When rhombohedral K₂N₃Br (space group #166) is calculated with HSE, the volume is 26.6 Å³/atom.
We ran r²SCAN+rVV10 on hexagonal ordered In₀.₂₅Al₀.₇₅Te (space group #186) and found that its volume is 32.3 Å³/atom.
We ran r²SCAN+rVV10 on monoclinic Dy₄Te₃S₄ (space group #12) and found that its volume is 27.2 Å³/atom.
We ran r²SCAN+rVV10 on orthorhombic RuLa₄ (space group #62) and found that its volume is 31.6 Å³/atom.
When Zr7N8 (space group P-1) is calculated with r²SCAN+rVV10, the volume is 12.6 Å³/atom.
We ran r²SCAN on half-Heusler AgMgSb and found that its volume is 23.0 Å³/atom. Experiment gives AgMgSb (I-4c2) a volume of 22.27 Å³/atom (diffraction).
When ThCr2Si2-type SrCo2Si2 (space group I4/mmm) is calculated with GGA-PBEsol, the volume is 15.9 Å³/atom.
We ran HSE on monoclinic AlSrSiN₃ (space group #4) and found that its volume is 12.2 Å³/atom.
When triclinic AlBi₇Ag₈K₈Cl₄₀ (space group #2) is calculated with HSEsol, the volume is 29.8 Å³/atom.
We ran r²SCAN+rVV10 on rhombohedral SnHfO₃ (space group #148) and found that its volume is 17.0 Å³/atom.
When rhombohedral GaAcN (space group #166) is calculated with r²SCAN, the volume is 21.1 Å³/atom.
When orthorhombic AlCa₃As₃ (space group #62) is calculated with r²SCANh, the volume is 24.5 Å³/atom.
When trigonal BaSiTeO₆ (space group #149) is calculated with r²SCAN+rVV10, the volume is 13.8 Å³/atom.
We ran HSE06+D3 on monoclinic Zn₂CdTe₃ (space group #9) and found that its volume is 29.3 Å³/atom.
When Ti32C16ON16 (space group R3m) (no spin) is calculated with r²SCAN, the volume is 9.8 Å³/atom.
We ran r²SCAN+rVV10 on tetragonal Sn₃LiSe₄ (space group #139) and found that its volume is 24.5 Å³/atom.
We ran r²SCAN+rVV10 on HfP (space group P-6m2) and found that its volume is 18.2 Å³/atom.
We ran r²SCAN on monoclinic GaNi₄Y₄ (space group #12) and found that its volume is 19.2 Å³/atom.
We ran r²SCAN+rVV10 on tetragonal In₂CuLiSe₄ (space group #82) and found that its volume is 24.9 Å³/atom.
When tetragonal Cr₄LaN₄ (space group #87) is calculated with r²SCAN+rVV10, the volume is 11.1 Å³/atom.
We ran r²SCAN+rVV10 on tetragonal Ti₄O₅ (space group #87) and found that its volume is 9.9 Å³/atom.
When triclinic Hg₄CuAg₈Ge₃O₁₆ (space group #1) is calculated with r²SCAN, the volume is 14.3 Å³/atom.
When triclinic Cd₈Mg₁₅CaTe₈Se₁₆ (space group #1) is calculated with HSEsol, the volume is 28.9 Å³/atom.
We ran r²SCAN+U on Sc8Ga7IrF48 (space group R-3) (no spin) and found that its volume is 13.4 Å³/atom.
When tetragonal scheelite VBiO₄ is calculated with r²SCAN, the volume is 12.7 Å³/atom. In the lab, VBiO4 (Pbcn) shows a volume of 13.46 Å³/atom (diffraction).
When triclinic NiCd₄Ag₇Ge₄S₁₆ (space group #1) is calculated with r²SCANh, the volume is 22.5 Å³/atom.
We ran r²SCAN on NdNiSb (space group F-43m) and found that its volume is 22.8 Å³/atom.
We ran r²SCAN on rhombohedral TaCr₃Cu₂S₈ (space group #166) and found that its volume is 17.6 Å³/atom.
We ran HSE on tetragonal BeZn₂MgO₄ (space group #121) and found that its volume is 10.4 Å³/atom.
We ran r²SCANh on monoclinic TiCu₂Se₃ (space group #12) and found that its volume is 19.5 Å³/atom.
We ran r²SCAN on CsCl-type AlPd and found that its volume is 14.2 Å³/atom.
When orthorhombic Sn₈Hf₇SiO₃₂ (space group #69) is calculated with r²SCANh, the volume is 11.9 Å³/atom.